DFT results

compound, symmetry, system, experiment, theory, remark, result
La2H5, "I41/amd, #141", "(110)-oriented surface, 9.7 Å thick", -, HISS, doubtful: it includes the strain energy of another functional's geometry, surface energy 0.86 J/m²
CoAgAl2, Cmme, -, -, DFT (PBEsol), -, density of states within about 0.4 eV of the Fermi level 0.188 states/eV per atom; highest zone-centre vibration of the computed cell 436.0 cm⁻¹
Sn2GeSe3, P3m1, -, -, DFT (PBEsol), without LO-TO splitting, highest zone-center phonon frequency 171 cm⁻¹
Sc3Se2S, "Immm, #71", "(001)-oriented surface, 22.8 Å thick", -, DFT (PBEsol), -, theoretical band gap 0.00 eV
Hf2TiTaN, P4/mmm, "neutral Ti-on-Ta antisite, 30-atom cell, from the pure elements", -, r²SCAN+SOC, -, formation energy -0.13 eV
Ni2Rh3InCo10, "Pm, #6", -, -, DFT (PBEsol), -, density 9.952 g/cm³; mean distance to the nearest neighbour 2.456 Å; lattice constant a 4.406 Å; lattice constant b 2.606 Å; lattice constant c 16.47 Å; β of the conventional cell 94.06 °
SnInBr3, "R-3, #148", "(11-20)-oriented surface, 7.8 Å thick", -, DFT (PBEsol), -, ionization potential 5.41 eV
HgRb2O2, "I4/mmm, #139", -, volume 24.20 Å³/atom (diffraction), r²SCAN+D4, -, volume 24.1 Å³ per atom
VLiF4, "Cmmm, #65", "(100)-oriented surface, 9.6 Å thick", -, rMS-RPBEl, -, work function 6.69 eV
Ta4CN, C2/m, "(010) surface, 4.6 Å film", -, r²SCAN+D3(BJ), -, surface energy 3.67 J/m²
PdZrSi, "P-62m, #189", -, -, DFT (PBEsol), -, formation energy -1.04 eV per atom
RuPb3O6, Cmc21, "neutral O vacancy (site 1 of 4), 40-atom cell", -, rVV10, -, mean outward shift of the defect site's first shell of neighbours 0.160 Å; largest shift of a host atom 1.105 Å
Y5HfP6, C2/m, "(010) surface, 5.9 Å film", -, DFT-LDA, doubtful: it includes the strain energy of another functional's geometry, surface energy 1.78 J/m²
In5CoYb, "P4/mmm, #123", "neutral Co self-interstitial, 28-atom supercell", -, r²SCAN+rVV10, "doubtful: the average over energy may be far from the value at the Fermi level itself, and can even change the other way", density of states within about 0.4 eV of the Fermi level 1.224 states/eV per atom
CrV2Nb, "C2/m, #12", -, -, DFT (r2SCAN), -, transverse speed of sound in a polycrystal 2.523 km/s; elastic Debye temperature 352.2 K
Ru3Cr, "P63/mmc, #194", "(0001)-oriented surface, 6.3 Å thick", -, WC, doubtful: it includes the strain energy of another functional's geometry, surface energy 2.91 J/m²
Mg3Cd3S5Te, Cm, "P substituting for S (site 3 of 5), 1 in 15", -, DFT (r2SCAN), -, theoretical gap between filled and empty levels 0.000 eV
magnesium iodide (MgI2), "P3m1, #156", "two-dimensional crystal, 1-layer", -, GW (G₀W₀@r²SCAN), -, theoretical band gap 6.44 eV
HfMoSb, I4/mmm, "neutral Mo-on-Hf antisite, 30-atom cell, from the pure elements", -, PET-OMat-S (machine-learned potential), -, formation energy 1.70 eV
ScPtPdNi, Pmmm, "neutral Pt-on-Sc antisite, 32-atom cell, from the pure elements", -, MACE-MPA-0 (machine-learned potential), -, formation energy 3.15 eV
GaAu, "P63/mmc, #194", "(11-20)-oriented surface, 3.8 Å thick", -, DFT (PBEsol), -, surface energy 0.94 J/m²
In6PAs4Sb, "P3m1, #156", "substitutional Pb impurity at the In site (site 4 of 6), site fraction 1/18", -, vdW-DF3-opt2, doubtful: it includes the strain energy of another functional's geometry, substitution energy 1.01 eV
wurtzite mercury sulfide, -, -, "HgS (red HgS, P3121): band gap 2.1 eV", hybrid DFT (HSE06), -, theoretical band gap 0.46 eV
indium monosulfide (InS), "R-3m, #166", -, "InS (orthorhombic, Pnnm): electron mass 0.4 m_e", DFT-LDA, -, mean electron effective mass 0.14 electron masses